DFT results

Within HLE17, monoclinic MgInF5 [C2/c] is found to have a calculated band gap of 5.88 eV. Within DFT (r2SCAN), tetragonal MgY2Pd3 [P4/mmm] is found to have a calculated band gap of 0.00 eV. tetragonal BaLaAlO4 [I4mm] was studied in SCAN, where its calculated band gap equals 3.16 eV. Within DFT (LDA), trigonal TaNbN2 [P-3m1] is found to have a calculated band gap of 0.00 eV. Experiment gives unstrained InGaS3 (P61) a band gap of 2.73 eV (imaging spectroscopic ellipsometry). InGaS3 [P61] (-4.5% uniaxial strain along [0001], other dimensions held) was studied in HSE12s, where its calculated band gap equals 3.38 eV. trigonal Ru7RhNi2 [P3m1] was studied in hybrid DFT (HSE06), where its calculated band gap equals 0.00 eV. monoclinic Pb2SnZnSe4 [Pm] was studied in vdW-DF2, where its calculated band gap equals 1.20 eV. Within DFT (r2SCAN), monoclinic PbMgAsO4F [C2/c] is found to have a calculated band gap of 3.90 eV. CdSnO2 [Pmm2] (at 4 GPa) was studied in HSE06+D3(BJ), where its calculated band gap equals 0.92 eV. Within PBEsol+DMFT, tetragonal LaY2Co2B2N3 [I4/mmm] is found to have a calculated band gap of 0.00 eV. CaC2-type strontium acetylide was studied in GW (G₀W₀@PBE), where its calculated band gap equals 3.36 eV. rhombohedral ScB6As7 [R3] (on the lattice of AlB6As7) was studied in hybrid DFT (HSE06), where its calculated band gap equals 1.74 eV. Within HSE06+D3(BJ), monoclinic C2N4O4Se3 [C2/c] (on the lattice of C2N4O4S3) is found to have a calculated band gap of 1.71 eV. Within AM05, trigonal Fe3Co5Pd2 [P3m1] is found to have a calculated band gap of 0.00 eV. Within DFT (LDA), rhombohedral W2Se3Te [R3m] is found to have a calculated band gap of 0.71 eV. monoclinic CoMnS3 [P21/m] was studied in DFT (r2SCAN), where its calculated band gap equals 0.00 eV. When Ta2O5 (phase not stated) at ambient pressure is measured, the band gap is 4.0 eV (approximate). Within hybrid DFT (HSE06), monoclinic ditantalum pentoxide (Ta2O5) [C2/m] (at 6 GPa) is found to have a calculated band gap of 3.57 eV. MgKCl3 [R-3] was studied in hybrid DFT (HSE06), where its calculated band gap equals 6.66 eV. Experiment gives Kr (solid) at ambient pressure a band gap of 11.6 eV (ionization to conduction band bottom). Within LDA (VWN), hexagonal krypton (Kr) [P63/mmc] (at 4 GPa) is found to have a calculated band gap of 6.97 eV. WCu3 [Immm] was studied in HSE03, where its calculated band gap equals 0.00 eV. Within PBEsol+DMFT, tetragonal YCo2As2 [I4/mmm] is found to have a calculated band gap of 0.00 eV. Within HISS, monoclinic NiNb2S4Se2 [C2/m] (+3.6% shear strain between [001] and [010]) is found to have a calculated band gap of 0.00 eV. hexagonal Pb4Nb2O9 [P63/m] (on the lattice of Ba4Nb2O9) was studied in DFT (r2SCAN), where its calculated band gap equals 2.94 eV. When unstrained GaAs (sphalerite, F-43m) is measured, the band gap is 1.42 eV (298 K). Within v2-sregTM, wurtzite gallium monoarsenide [P63mc] (+3.6% shear strain between [0001] and [1-100]) is found to have a calculated band gap of 0.82 eV.